DFT results

With r²SCAN, we obtain for CsAgAsCl6 (C2) a V/N of 33.9 A^3/atom.

With r²SCAN, we obtain for RhIn (P213) a V/N of 17.0 A^3/atom. Experiment gives RhIn (Pm-3m) a volume of 16.32 Å³/atom (diffraction).

Calculations on ZrIr2Ga (I4/mmm) with PBEsol yield a V/N of 15.5 A^3/atom.

Calculations on GaAl4As4P (I-4m2) with r²SCAN yield a V/N of 22.3 A^3/atom.